Task: estimate the EAM (force field) result for Ti$_5$Ta (space group P$\bar{6}$2m, hexagonal) (remark: doubtful: the cell is unstable against strain in DFT).
Answer: Hill-averaged shear modulus G$_H$ 31.73 GPa, VRH Young's modulus 86.82 GPa, elastic stiffness constant C$_{11}$ 145.4 GPa, elastic stiffness constant C$_{12}$ 103.9 GPa, elastic stiffness constant C$_{13}$ 69.77 GPa and elastic stiffness constant C$_{33}$ 211.2 GPa

Task: estimate the PET-OMat-S (machine-learned potential) result for NbWSbP (space group Imm2, orthorhombic).
Answer: Hill-averaged shear modulus G$_H$ 61.50 GPa, VRH Young's modulus 163.6 GPa, ν$_H$ 0.330, polycrystalline longitudinal sound velocity 4.963 km/s, S-wave velocity of the polycrystalline material 2.501 km/s and Debye temperature derived from elastic moduli 317.8 K

Q: What does SevenNet-l3i5 (machine-learned potential) give for Li2SnGeSe2S2 (space group Cm)?
A: The Hill-averaged shear modulus G$_H$ is 11.01 GPa, the VRH Young's modulus is 28.00 GPa, the maximum zone-centre phonon frequency ω$_{max}$ of the modelled cell is 336.9 1/cm, the ν$_H$ is 0.271, the polycrystalline longitudinal sound velocity is 3.082 km/s and the S-wave velocity of the polycrystalline material is 1.726 km/s.

Q: What does PET-OMAD-S (machine-learned potential) give for NbRuMo$_2$ (space group F$\bar{4}$3m, cubic)?
A: The Hill-averaged shear modulus G$_H$ is 86.68 GPa, the VRH Young's modulus is 233.0 GPa, the elastic stiffness constant C$_{11}$ is 369.1 GPa, the elastic stiffness constant C$_{12}$ is 188.6 GPa, the elastic stiffness constant C$_{44}$ is 84.38 GPa and the ν$_H$ is 0.344.

Task: estimate the SOGGA result for In$_3$BAs$_3$Sb (space group Pm, monoclinic).
Answer: Hill-averaged shear modulus G$_H$ 22.02 GPa, VRH Young's modulus 58.76 GPa, ν$_H$ 0.334, H$_V$ (empirical estimate) 3.325 GPa, polycrystalline longitudinal sound velocity 3.917 km/s and S-wave velocity of the polycrystalline material 1.954 km/s

Q: What does PBEsol give for Si3GeO8 (space group C2)?
A: The Hill-averaged shear modulus G$_H$ is 33.12 GPa, the VRH Young's modulus is 56.18 GPa, the maximum zone-centre phonon frequency ω$_{max}$ of the modelled cell is 1163 1/cm, the ΔE$_{mix}$ vs. P41212 SiO$_2$ and P41212 GeO$_2$ is 6.800 meV/atom, the ν$_H$ is -0.152 and the polycrystalline longitudinal sound velocity is 4.684 km/s.

Task: estimate the PBEsol result for K$_2$PdH$_6$ (space group Fm$\bar{3}$m, cubic).
Answer: Hill-averaged shear modulus G$_H$ 9.13 GPa, VRH Young's modulus 23.16 GPa, elastic stiffness constant C$_{11}$ 28.56 GPa, elastic stiffness constant C$_{12}$ 10.74 GPa and elastic stiffness constant C$_{44}$ 9.27 GPa

Q: What does MACE-MPA-0 (machine-learned potential) give for RbOsF6 (space group R-3m)?
A: The Hill-averaged shear modulus G$_H$ is 6.13 GPa, the VRH Young's modulus is 14.07 GPa, the elastic stiffness constant C$_{11}$ is 35.28 GPa, the elastic stiffness constant C$_{12}$ is 13.48 GPa, the elastic stiffness constant C$_{13}$ is -0.32 GPa and the elastic stiffness constant C$_{33}$ is 2.64 GPa.

Q: What does MACE-MPA-0 (machine-learned potential) give for FeRhCo$_4$ (space group Amm2, orthorhombic)?
A: The Hill-averaged shear modulus G$_H$ is 72.06 GPa, the VRH Young's modulus is 190.3 GPa, the ν$_H$ is 0.321, the polycrystalline longitudinal sound velocity is 5.432 km/s, the S-wave velocity of the polycrystalline material is 2.791 km/s and the Debye temperature derived from elastic moduli is 408.7 K.

Q: What does PBEsol give for Sc$_2$GaN$_3$ (space group Pmmn, orthorhombic)?
A: The Hill-averaged shear modulus G$_H$ is 114.3 GPa, the VRH Young's modulus is 291.3 GPa, the ν$_H$ is 0.275, the polycrystalline longitudinal sound velocity is 8.365 km/s and the S-wave velocity of the polycrystalline material is 4.664 km/s.

Task: estimate the PBEsol result for RbHgBiBr$_5$Cl (space group P1, triclinic).
Answer: Hill-averaged shear modulus G$_H$ 3.70 GPa, VRH Young's modulus 9.92 GPa, maximum zone-centre phonon frequency ω$_{max}$ of the modelled cell 211.6 1/cm, ΔE$_{mix}$ vs. P312 RbHgBiBr$_6$ and P312 RbHgBiCl$_6$ -1.090 meV/atom, ν$_H$ 0.341 and polycrystalline longitudinal sound velocity 1.826 km/s

Q: What does PET-OMAD-S (machine-learned potential) give for CuInSe$_2$ (space group P3m1, trigonal)?
A: The Hill-averaged shear modulus G$_H$ is 18.55 GPa, the VRH Young's modulus is 50.09 GPa, the energy relative to the I$\bar{4}$2d phase is 52.45 meV/atom, the ν$_H$ is 0.350, the polycrystalline longitudinal sound velocity is 3.721 km/s and the S-wave velocity of the polycrystalline material is 1.786 km/s.
In the lab, CuInSe2 (I-42d) shows a shear modulus of 21.81 GPa (polycrystal, 295 K, from pulse-echo speeds of sound) and a Poisson's ratio of 0.35 (polycrystal, 295 K, from pulse-echo speeds of sound). In the lab, CuInSe2 (chalcopyrite, I-42d) shows a Young's modulus of 68.8 GPa (ultrasound). In the lab, CuInSe2 (diamond-like, I-42d) shows a longitudinal speed of sound of 3.77 km/s (literature experiment) and a transverse speed of sound of 2.1 km/s (literature experiment).

Q: What does PET-OMAD-S (machine-learned potential) give for TaAu (space group P4/nmm, tetragonal)?
A: The Hill-averaged shear modulus G$_H$ is 32.55 GPa, the VRH Young's modulus is 92.36 GPa, the ν$_H$ is 0.419, the polycrystalline longitudinal sound velocity is 3.568 km/s, the S-wave velocity of the polycrystalline material is 1.335 km/s and the Debye temperature derived from elastic moduli is 174.8 K.

Q: What does MACE-MPA-0 (machine-learned potential) give for SrMgTiPt$_2$ (space group I$\bar{4}$m2, tetragonal)?
A: The Hill-averaged shear modulus G$_H$ is 25.03 GPa, the VRH Young's modulus is 67.32 GPa, the elastic stiffness constant C$_{11}$ is 95.71 GPa, the elastic stiffness constant C$_{12}$ is 55.32 GPa, the elastic stiffness constant C$_{13}$ is 61.15 GPa and the elastic stiffness constant C$_{33}$ is 106.6 GPa.

Q: What does PBEsol give for MgCu$_2$SnSe$_4$ (space group I$\bar{4}$, tetragonal)?
A: The Hill-averaged shear modulus G$_H$ is 20.80 GPa, the VRH Young's modulus is 55.98 GPa, the elastic stiffness constant C$_{11}$ is 76.70 GPa, the elastic stiffness constant C$_{12}$ is 52.13 GPa, the elastic stiffness constant C$_{13}$ is 52.17 GPa and the elastic stiffness constant C$_{33}$ is 78.14 GPa.

Task: estimate the PET-OMat-S (machine-learned potential) result for CoPdSi$_2$ (space group Pmc2$_1$, orthorhombic).
Answer: Hill-averaged shear modulus G$_H$ 80.32 GPa, VRH Young's modulus 207.6 GPa, ν$_H$ 0.292, polycrystalline longitudinal sound velocity 6.289 km/s, S-wave velocity of the polycrystalline material 3.406 km/s and Debye temperature derived from elastic moduli 477.8 K

Task: estimate the PBEsol result for In$_5$AlAs$_3$P$_3$ (space group P3m1, trigonal).
Answer: Hill-averaged shear modulus G$_H$ 30.83 GPa, VRH Young's modulus 79.61 GPa, elastic stiffness constant C$_{11}$ 110.5 GPa, elastic stiffness constant C$_{12}$ 42.81 GPa and elastic stiffness constant C$_{13}$ 36.11 GPa

Q: What does SevenNet-l3i5 (machine-learned potential) give for AgAuCu$_2$Sn$_8$ (space group I4/mmm, tetragonal)?
A: The Hill-averaged shear modulus G$_H$ is 5.26 GPa, the VRH Young's modulus is 15.32 GPa, the elastic stiffness constant C$_{11}$ is 82.10 GPa, the elastic stiffness constant C$_{12}$ is 54.49 GPa, the elastic stiffness constant C$_{13}$ is 48.85 GPa and the elastic stiffness constant C$_{33}$ is 69.74 GPa.

Q: What does PET-OMat-S (machine-learned potential) give for Cs$_2$Ag$_2$ThS$_4$ (space group C2/m, monoclinic)?
A: The Hill-averaged shear modulus G$_H$ is 15.14 GPa, the VRH Young's modulus is 39.32 GPa, the ν$_H$ is 0.299, the polycrystalline longitudinal sound velocity is 3.121 km/s, the S-wave velocity of the polycrystalline material is 1.672 km/s and the Debye temperature derived from elastic moduli is 181.6 K.

Task: estimate the SevenNet-l3i5 (machine-learned potential) result for Sr$_2$ThLi$_2$Se$_5$ (space group C2/m, monoclinic).
Answer: Hill-averaged shear modulus G$_H$ 19.11 GPa, VRH Young's modulus 49.43 GPa, ν$_H$ 0.293, polycrystalline longitudinal sound velocity 3.579 km/s, S-wave velocity of the polycrystalline material 1.936 km/s and Debye temperature derived from elastic moduli 215.6 K

Task: estimate the PBEsol result for InAl$_2$P$_3$ (space group I$\bar{4}$m2, tetragonal).
Answer: Hill-averaged shear modulus G$_H$ 40.43 GPa, VRH Young's modulus 103.8 GPa, elastic stiffness constant C$_{11}$ 143.2 GPa, elastic stiffness constant C$_{12}$ 36.29 GPa and elastic stiffness constant C$_{13}$ 61.93 GPa

Task: estimate the MACE-MPA-0 (machine-learned potential) result for La2RuSe (space group R-3m).
Answer: Hill-averaged shear modulus G$_H$ 14.60 GPa, VRH Young's modulus 40.63 GPa, elastic stiffness constant C$_{11}$ 79.32 GPa, elastic stiffness constant C$_{12}$ 50.46 GPa, elastic stiffness constant C$_{13}$ 48.92 GPa and elastic stiffness constant C$_{33}$ 109.0 GPa

Q: What does MACE-MPA-0 (machine-learned potential) give for ZnScZr$_2$ (space group P4mm, tetragonal)?
A: The Hill-averaged shear modulus G$_H$ is 33.38 GPa, the VRH Young's modulus is 87.00 GPa, the elastic stiffness constant C$_{11}$ is 118.7 GPa, the elastic stiffness constant C$_{12}$ is 36.18 GPa, the elastic stiffness constant C$_{13}$ is 66.16 GPa and the elastic stiffness constant C$_{33}$ is 88.58 GPa.

Task: estimate the PBEsol result for Mg$_2$SiGeBi$_4$ (space group I$\bar{4}$, tetragonal).
Answer: Hill-averaged shear modulus G$_H$ 12.57 GPa, VRH Young's modulus 33.91 GPa, elastic stiffness constant C$_{11}$ 51.63 GPa, elastic stiffness constant C$_{12}$ 31.92 GPa, elastic stiffness constant C$_{13}$ 31.97 GPa and elastic stiffness constant C$_{33}$ 43.11 GPa